{"formula": "TaGaPb2N4", "sg": "P4mm", "case": "at p = 9 GPa", "xc": "GGA-PBEsol", "a-axis length [angstrom]": 3.824, "length of lattice vector c [angstrom]": 7.531, "crystallographic density D_x [g/cm3]": 10.88, "⟨d_NN⟩ [angstrom]": 2.024, "shortest bond length from Pb to its first coordination sphere [angstrom]": 2.206, "d_max from Pb to its first coordination shell [angstrom]": 2.338}
{"formula": "W2InCuO8", "sg": "C2/c", "case": "biaxially strained by +2.4% in the (100) plane", "xc": "GGA-PBEsol", "a-axis length [angstrom]": 9.316, "unit cell dimension b [angstrom]": 11.91, "length of lattice vector c [angstrom]": 5.099, "crystallographic density D_x [g/cm3]": 7.916, "⟨d_NN⟩ [angstrom]": 1.906, "shortest bond length from In to its first coordination sphere [angstrom]": 2.141, "experiment": "W2InCuO8 (C2/c): a = 9.658, b = 11.65, c = 4.986 Å (X-ray diffraction, on the paper's own axes)"}
{"formula": "WN", "sg": "P63mc", "xc": "GGA-PBEsol", "a-axis length [angstrom]": 2.889, "length of lattice vector c [angstrom]": 6.414, "crystallographic density D_x [g/cm3]": 14.17, "⟨d_NN⟩ [angstrom]": 1.990, "shortest bond length from W to its first coordination sphere [angstrom]": 1.990, "d_max from W to its first coordination shell [angstrom]": 2.065, "experiment": "WN (phase not stated): density 15940 kg/m³"}
{"formula": "Ge5Si3", "sg": "P3m1", "xc": "r²SCAN", "a-axis length [angstrom]": 3.936, "length of lattice vector c [angstrom]": 25.85, "crystallographic density D_x [g/cm3]": 4.284, "⟨d_NN⟩ [angstrom]": 2.401}
{"formula": "Sn2Cu3Ag3", "sg": "Pm", "case": "+0.75% [010] uniaxial strain", "xc": "DFT-LDA", "a-axis length [angstrom]": 4.917, "unit cell dimension b [angstrom]": 4.500, "length of lattice vector c [angstrom]": 5.636, "crystallographic density D_x [g/cm3]": 10.01, "⟨d_NN⟩ [angstrom]": 2.710, "shortest bond length from Sn to its first coordination sphere [angstrom]": 2.698}
{"formula": "W3NbTa2", "sg": "Cmmm", "case": "biaxially strained by +1% in the (001) plane", "xc": "r²SCAN", "a-axis length [angstrom]": 3.258, "unit cell dimension b [angstrom]": 4.644, "length of lattice vector c [angstrom]": 13.47, "crystallographic density D_x [g/cm3]": 16.41, "⟨d_NN⟩ [angstrom]": 2.771, "shortest bond length from Ta to its first coordination sphere [angstrom]": 2.768}
{"formula": "Mo3Hf3C2N4", "sg": "P3m1", "xc": "DFT-LDA", "a-axis length [angstrom]": 2.969, "length of lattice vector c [angstrom]": 16.95, "crystallographic density D_x [g/cm3]": 11.59, "⟨d_NN⟩ [angstrom]": 2.199, "shortest bond length from C to its first coordination sphere [angstrom]": 2.166, "d_max from C to its first coordination shell [angstrom]": 2.297}
{"formula": "Co3KF7", "sg": "C2/c", "xc": "PBE+U", "a-axis length [angstrom]": 13.07, "unit cell dimension b [angstrom]": 7.486, "length of lattice vector c [angstrom]": 7.130, "interaxial angle β in the conventional cell [°]": 122.7}
{"formula": "Zr4As5P3", "sg": "Pm", "xc": "DFT-LDA", "a-axis length [angstrom]": 6.614, "unit cell dimension b [angstrom]": 3.583, "length of lattice vector c [angstrom]": 8.881, "crystallographic density D_x [g/cm3]": 6.568, "⟨d_NN⟩ [angstrom]": 2.644, "interaxial angle β in the conventional cell [°]": 90.28}
{"formula": "TiHf2GeO8", "sg": "Cm", "case": "biaxially strained by +0.5% in the (001) plane", "xc": "r²SCAN", "a-axis length [angstrom]": 12.60, "unit cell dimension b [angstrom]": 3.867, "length of lattice vector c [angstrom]": 6.706, "crystallographic density D_x [g/cm3]": 6.437, "⟨d_NN⟩ [angstrom]": 1.899, "shortest bond length from O to its first coordination sphere [angstrom]": 1.743}
{"formula": "Sn3GeO8", "sg": "I-42m", "case": "biaxially strained by +2.4% in the (001) plane", "xc": "GGA-PBEsol", "a-axis length [angstrom]": 5.072, "length of lattice vector c [angstrom]": 10.41, "crystallographic density D_x [g/cm3]": 6.903, "⟨d_NN⟩ [angstrom]": 1.963, "shortest bond length from O to its first coordination sphere [angstrom]": 1.806, "d_max from O to its first coordination shell [angstrom]": 2.189}
{"formula": "AlCuCo", "sg": "Pm", "case": "at p = 5 GPa", "xc": "GGA-PBE", "a-axis length [angstrom]": 4.707, "unit cell dimension b [angstrom]": 4.852, "length of lattice vector c [angstrom]": 6.352, "crystallographic density D_x [g/cm3]": 6.915, "⟨d_NN⟩ [angstrom]": 2.375, "shortest bond length from Al to its first coordination sphere [angstrom]": 2.321}